First-principles data

At the DFT-r2SCAN level, PtAgCu2 (space group I-4m2) shows a V/N of 14.0 Å³ per atom.

At the LAK level, InGaAlN3 (space group P3m1) (-2.4% biaxial strain in the (0001) plane) shows a V/N of 12.3 Å³ per atom.

According to PET-MAD-S 1.6 (machine-learned potential), GaSb (-2% uniaxial strain along [001]) has a V/N of 28.7 Å³ per atom.

At the DFT-PBEsol level, beta′-MgAg (+2.4% biaxial strain in the (110) plane) shows a V/N of 18.3 Å³ per atom. In experiments on unstrained MgAg (Pm-3m), the volume is 17.64 Å³/atom (diffraction).